crystal; space group; case; theory; volume [Å³/atom]; experiment
VN; #225; under an applied pressure of 9 GPa; BLYP; 8.8; VN (Fm-3m) at ambient pressure: volume 8.77 Å³/atom (diffraction)
Ca2ScTaO6; P4/mmm; -; DFT-PBE; 13.1; -